Simulation summary

Cs₂AgAu (space group No. 38)
functional: PBE
magnetic moment per atom: 0.00 μB/atom

BaPdTe2 (space group Cmcm)
functional: r2SCAN+rVV10
crystallographic density D_x: 6.16 g cm⁻³
energy above the convex hull of competing phases: 123 meV per atom
atomization energy per atom: 4.02 eV/atom

FeTiF₆ (space group No. 148)
functional: r2SCAN+rVV10
magnetic moment per atom: 0.50 μB/atom

Si₃B₁₈As₈S (space group No. 150)
functional: r2SCAN+rVV10
magnetic moment per atom: 0.00 μB/atom

BaFeGaO₄ (space group No. 150)
functional: r2SCAN+U
computed min. direct gap: 3.57 eV

LiAlSiSe₄ (space group No. 82)
functional: HSE06
computed bandgap: 3.58 eV

Mn₃Fe₃Si₂ (space group No. 199)
functional: PBE
magnetic moment per atom: 1.47 μB/atom

Ba3Ru2As2F4 (space group I4/mmm)
functional: r2SCAN
V/N: 20.3 Å³/atom

Pd3H4 (space group P-43m)
functional: r2SCAN
V/N: 9.6 Å³/atom

Rb₂LiFeF₆ (space group No. 225), bands: r2scan
functional: r2SCAN
frontier d-band width W: 2.58 eV
magnitude of the largest tight-binding hopping matrix element of the frontier d bands: 0.029 eV
spread of the on-site energies of the frontier d orbitals: 2.35 eV

Rh₂NbAl (space group No. 225)
functional: PBE
magnetic moment per atom: 0.00 μB/atom

anti-PbCl2-type Cs₂S
functional: PBE
crystallographic density D_x: 3.90 g cm⁻³
energy above the convex hull of competing phases: 22 meV per atom
atomization energy per atom: 2.50 eV/atom
expt.: density = 4.19 g/cm³ (direct density measurement), cohesive energy = 2.74 eV per atom (heats of formation)

BaCoOS (space group No. 63)
functional: r2SCAN
computed min. direct gap: 1.34 eV
expt.: band gap = 1.3 eV (single crystal, 295 K, optical conductivity from reflectance)

Cs2NiF6 (space group Fm-3m)
functional: G0W0 with spin-orbit coupling
computed bandgap: 5.85 eV

ThCr2Si2-type BaNi₂As₂
functional: r2SCAN+rVV10
V/N: 19.8 Å³/atom

CaHfO₃ (space group No. 62)
functional: r2SCAN+rVV10
crystallographic density D_x: 7.52 g cm⁻³
energy above the convex hull of competing phases: 74 meV per atom
atomization energy per atom: 7.13 eV/atom

ScCrF6 (space group Imma)
functional: r2SCAN+U
V/N: 18.2 Å³/atom

SrAg₃In₂ (space group No. 191), non-spin-polarized
functional: r2SCAN
crystallographic density D_x: 7.54 g cm⁻³
atomization energy per atom: 2.79 eV/atom
DOS(E_F): 0.39 per eV per atom

WMoC (space group No. 29)
functional: r2SCAN
G: 166.8 GPa
modulus of elasticity in tension: 428 GPa

ZrTiF6 (space group R-3)
functional: r2SCAN+rVV10
crystallographic density D_x: 3.16 g cm⁻³
energy above the convex hull of competing phases: 77 meV per atom
atomization energy per atom: 5.74 eV/atom

CaGaAlSe₄ (space group No. 82)
functional: HSE06
computed bandgap: 3.72 eV

(C₂H₄O)₂(Cl₂) (space group No. 2)
functional: r2SCAN+D4
formation energy: -0.34 eV/atom

CsRbGeF₆ (space group No. 156)
functional: HSE06
computed bandgap: 8.45 eV

Al₄V₂O₁₁ (space group No. 150)
functional: r2SCAN+rVV10
formation energy: -2.93 eV/atom